DFT results

Task: estimate the r2SCAN+rVV10 result for K₂ThBr₄Cl₂ (space group No. 12).
Answer: V/N 34.1 Å³ per atom

Q: What does DFT-r2SCAN give for MgZnGa (space group Amm2)?
A: The V/N is 17.4 Å³ per atom.

Q: What does DFT-r2SCAN give for Ti₆FeGe₂ (space group No. 189)?
A: The V/N is 15.6 Å³ per atom.

Q: What does DFT-r2SCAN give for Pd₃Se (space group No. 63)?
A: The V/N is 16.0 Å³ per atom.

Q: What does DFT-r2SCAN give for Ta₄Nb₂In₃C₃ (space group No. 15)?
A: The V/N is 15.6 Å³ per atom.

Task: estimate the r2SCAN+U result for Na₂CoFeF₈ (space group No. 65).
Answer: V/N 12.7 Å³ per atom

Q: What does r2SCAN+rVV10 give for CsAgCu₂S₂ (space group No. 12)?
A: The V/N is 27.3 Å³ per atom.

Task: estimate the DFT-r2SCAN result for Ti₂Ge₃Si (space group No. 51).
Answer: V/N 15.6 Å³ per atom

Q: What does DFT-r2SCAN give for CaYNi₂Si₄ (space group No. 38)?
A: The V/N is 16.4 Å³ per atom.

Q: What does DFT-r2SCAN give for Ba6RhPtAg (space group P-31c)?
A: The V/N is 45.6 Å³ per atom.

Task: estimate the DFT-r2SCAN result for Mg₂PtCu (space group No. 47).
Answer: V/N 15.4 Å³ per atom

Task: estimate the DFT-r2SCAN result for NbRuAu (space group No. 63).
Answer: V/N 16.3 Å³ per atom

Task: estimate the DFT-r2SCAN result for ZrCo6Ge6 (space group Immm).
Answer: V/N 12.9 Å³ per atom
As measured, ZrCo6Ge6 (P6/mmm) has a volume of 13.32 Å³/atom (diffraction).

Q: What does DFT-r2SCAN give for Ta₆FeRu (space group No. 139)?
A: The V/N is 16.6 Å³ per atom.

Task: estimate the DFT-r2SCAN result for AgAu (space group No. 141).
Answer: V/N 17.4 Å³ per atom

Q: What does DFT-r2SCAN give for TiTa2Ru (space group I4/mmm)?
A: The V/N is 16.4 Å³ per atom.

Q: What does r2SCAN+rVV10 give for TlBaPS₄ (space group No. 11)?
A: The V/N is 26.7 Å³ per atom.

Q: What does DFT-r2SCAN give for TiPd₃Pt₄ (space group No. 139)?
A: The V/N is 15.0 Å³ per atom.

Q: What does r2SCAN+rVV10 give for PdTiSe₂ (space group No. 14)?
A: The V/N is 21.6 Å³ per atom.

Task: estimate the r2SCAN+rVV10 result for Ag2HgTeBr2 (space group Cmc21).
Answer: V/N 27.9 Å³ per atom

Task: estimate the r2SCAN+U+rVV10 result for Li₂MnUCl₈ (space group No. 10).
Answer: V/N 23.5 Å³ per atom

Task: estimate the r2SCAN+rVV10 result for Rb₂Sc₂PaS₆ (space group No. 12).
Answer: V/N 27.3 Å³ per atom

Q: What does DFT-r2SCAN give for Li2BaSiS4 (space group I-42m)?
A: The V/N is 22.0 Å³ per atom.

Task: estimate the DFT-r2SCAN result for TiNb₂Pt (space group No. 131).
Answer: V/N 16.9 Å³ per atom

Task: estimate the r2SCAN+rVV10 result for Sr2AlSnSe5 (space group Cmc21).
Answer: V/N 26.6 Å³ per atom

Task: estimate the r2SCAN+rVV10 result for Ga₂SbSe₄ (space group No. 126).
Answer: V/N 26.3 Å³ per atom

Q: What does DFT-r2SCAN give for Mn₃Sn (space group No. 223)?
A: The V/N is 16.8 Å³ per atom.
Experimentally, Mn3Sn (P63/mmc) has a volume of 15.77 Å³/atom (diffraction).

Q: What does DFT-r2SCAN give for TlEu(SO₄)₂ (space group No. 13)?
A: The V/N is 15.0 Å³ per atom.

Task: estimate the r2SCAN+rVV10 result for Ba₂PdAg₃Sb₄ (space group No. 115).
Answer: V/N 26.1 Å³ per atom

Task: estimate the DFT-r2SCAN result for Zr₄Ag₃Au (space group No. 99).
Answer: V/N 19.9 Å³ per atom

Q: What does DFT-r2SCAN give for Y₂CuIn (space group No. 225)?
A: The V/N is 24.1 Å³ per atom.

Task: estimate the r2SCAN+rVV10 result for Na₂PmYTe₄ (space group No. 10).
Answer: V/N 31.8 Å³ per atom